Calculated properties

* tetragonal SrHfTiIr2 in I-4m2: r2SCAN interband ε2 (3 eV) 11, interband ε2 (5 eV) 11
* orthorhombic Sc5ZrPd6 in Immm: r2SCAN reflectance (450 nm) 22 %, reflectance (550 nm) 43 %, reflectance (633 nm) 58 %, reflectance (650 nm) 61 %
* CaCo3Rh3As4 in P-6m2: r2SCAN largest spin moment within a sphere 1.32 μB
* tetragonal PdMo(NH3)4O4 in I41/amd: r²SCAN+rVV10 quadrupole coupling size (O) 0.698 MHz, highest NQR line (O) 0.208 MHz, field gradient Vzz (N) -2.77 ×10²¹ V/m², field gradient's asymmetry (N) 0.10, quadrupole coupling size (N) 1.37 MHz, highest NQR line (N) 1.06 MHz
* orthorhombic La5Ni6Ga11 in Cmmm: r2SCAN states at the Fermi level 0.35 per eV per atom
* PdPt in Pmmn: r2SCAN absorption of a small sphere in water (400 to 700 nm) 12 μm²/μm³, absorption of a small sphere in water (700 to 1350 nm) 2.4 μm²/μm³
* monoclinic LiTlTc2O8 in C2/m: r2SCAN computed least direct gap 3.28 eV, computed band gap with spin-orbit coupling 3.01 eV
* monoclinic Nd2V2O4(SeO3)4·H2O in C2/c: r²SCAN shifted to the HSE06 gap refractive index at 589 nm (along b) 1.99, refractive index at 589 nm (at 25° from c) 1.99, refractive index at 589 nm (at 24° from a) 2.03
* orthorhombic ScAgAl2 in Pnma: r2SCAN colour CIELAB (L*) 82, colour CIELAB (a*) -2, colour CIELAB (b*) 3, colour CIELAB (C*) 4
* tetragonal Zr2FeNiSb2 in I-42d, iron-57 Mössbauer spectra: r2SCAN isomer shift against α-iron (Fe) 0.16 mm/s, quadrupole splitting (Fe) 0.06 mm/s, field gradient Vzz (Fe) 0.39 ×10²¹ V/m², field gradient's asymmetry (Fe) 0.00
* tetragonal Ta2FePdSn2 in I-42d, tin-119 Mössbauer spectra: r2SCAN isomer shift against CaSnO3 or SnO2 (Sn) 1.39 mm/s, quadrupole splitting (Sn) 0.23 mm/s, field gradient Vzz (Sn) 2.41 ×10²¹ V/m², field gradient's asymmetry (Sn) 0.98
* Sr2ScZn3Sn4 in P-4m2: r2SCAN absorption of a small sphere in water (400 to 700 nm) 14 μm²/μm³, absorption of a small sphere in water (700 to 1350 nm) 6.0 μm²/μm³
* orthorhombic BaSb2Te4 in Fdd2: r²SCAN+rVV10 mean Bader charge (Ba) 1.39 e, mean Bader charge (Sb) 0.65 e, mean Bader charge (Te) -0.67 e
* monoclinic CsRbSe5 in Cm: r²SCAN+rVV10 nearest neighbours (Se–Se) 2.36 Å, nearest neighbours (Rb–Se) 3.54 Å, nearest neighbours (Cs–Se) 3.56 Å
* Ba4CaCu2V4F28 in C2: r²SCAN+U electrons per atom (filled shells, Ba 5p) 6.0, band centre from the valence band top (filled shells, Ba 5p) -11.56 eV, electrons per atom (filled shells, Cu 3d) 9.1, band centre from the valence band top (filled shells, Cu 3d) -2.35 eV, electrons per atom (filled shells, V 3d) 2.8, band centre from the valence band top (filled shells, V 3d) -3.69 eV
* Sb2Se2S in R-3m: HSE06 computed band gap 0.31 eV; vs experimental value: Sb2Se2S (alloy, Pnma): band gap 1.25 eV (nanostructure, optical absorption)
* hexagonal HfI3 (hafnium triiodide) in P63/mcm: r²SCAN+rVV10 colour CIELAB (L*) 46, colour CIELAB (a*) -2, colour CIELAB (b*) -8, colour CIELAB (C*) 8
* orthorhombic CeAcVN4 in Cmcm: r2SCAN field gradient Vzz (Ac) -12.6 ×10²¹ V/m², field gradient's asymmetry (Ac) 0.87, field gradient Vzz (V) 6.22 ×10²¹ V/m², field gradient's asymmetry (V) 0.11, quadrupole coupling size (V) 7.82 MHz, highest NQR line (V) 1.67 MHz
* tetragonal Sr8Rh3IrO16 in I-4: HSE06 sizes of the largest moments within atomic spheres (Ir) 0.79 μB, sizes of the largest moments within atomic spheres (Rh) 0.56 μB, sizes of the largest moments within atomic spheres (O) 0.13 μB
* triclinic SbCl2F5 in P-1: r²SCAN+rVV10 field gradient Vzz (Sb) 35.8 ×10²¹ V/m², field gradient's asymmetry (Sb) 0.07, quadrupole coupling size (Sb) 470 MHz, highest NQR line (Sb) 141 MHz, field gradient Vzz (Cl) 56.0 ×10²¹ V/m², field gradient's asymmetry (Cl) 0.02
* triclinic V3W3Al in P-1: r2SCAN volume 14.7 Å³/atom
* LaIr2Ge4 in Pnma, 193Ir Mössbauer spectrum: r2SCAN mean isomer shift against Ir metal 0.04 mm/s
* monoclinic La3Cu4Ge2 in C2/m: r2SCAN field gradient Vzz (Ge) 1.72 ×10²¹ V/m², field gradient's asymmetry (Ge) 0.01, quadrupole coupling size (Ge) 8.14 MHz, highest NQR line (Ge) 1.36 MHz
* Ag2PdF6 in P-31m: r2SCAN shear modulus 11.0 GPa, Young's modulus 31.4 GPa, Poisson ratio 0.43, density 5.68 g/cm³, hydrostatic bulk modulus 76.4 GPa, universal anisotropy index 5.1
* monoclinic CoP2O7 in P21/c: r²SCAN+U mean Bader charge (Co) 1.83 e, mean Bader charge (P) 3.88 e, mean Bader charge (O) -1.37 e
* orthorhombic ZnGa2Al2 in Ibam: r2SCAN reflectance (450 nm) 83 %, reflectance (550 nm) 81 %, reflectance (633 nm) 80 %, reflectance (650 nm) 80 %
* monoclinic Sr3FeSb2O9 in C2/m: r²SCAN+U nearest neighbours (Sb–O) 1.93 Å, nearest neighbours (Fe–O) 2.00 Å, nearest neighbours (Sr–O) 2.69 Å
* monoclinic SrMoON2 in P21/c: r2SCAN electrons per atom (filled shells, Mo 4d) 3.7, band centre from the valence band top (filled shells, Mo 4d) -4.27 eV, electrons per atom (filled shells, O 2p) 5.0, band centre from the valence band top (filled shells, O 2p) -3.26 eV, electrons per atom (filled shells, N 2p) 4.1, band centre from the valence band top (filled shells, N 2p) -2.73 eV
* tetragonal Mg2Rh5ZnSi2 in P4/mbm: r2SCAN nearest neighbours (Rh–Si) 2.30 Å, nearest neighbours (Rh–Zn) 2.60 Å, nearest neighbours (Mg–Si) 2.68 Å
* trigonal BaCaFe4O8 in P-31m: r²SCAN+U elastic constant (C11) 171 GPa, elastic constant (C12) 99.8 GPa, elastic constant (C13) 65.6 GPa, elastic constant (C33) 141 GPa, elastic constant (C44) 45.2 GPa, elastic constant (C15) 2.7 GPa
* hexagonal Sc3AgAl3Si2 in P-62m: r2SCAN states at the Fermi level per eV per atom of its element (Sc 3d) 0.91, states at the Fermi level per eV per atom of its element (Ag 4d) 0.15, states at the Fermi level per eV per atom of its element (Al 3p) 0.28, states at the Fermi level per eV per atom of its element (Si 3p) 0.26
* orthorhombic SrSeBr in Cmce: r²SCAN+rVV10 electrons per atom (filled shells, Se 4p) 4.8, band centre from the Fermi level (filled shells, Se 4p) -1.94 eV, electrons per atom (filled shells, Br 4p) 5.7, band centre from the Fermi level (filled shells, Br 4p) -2.94 eV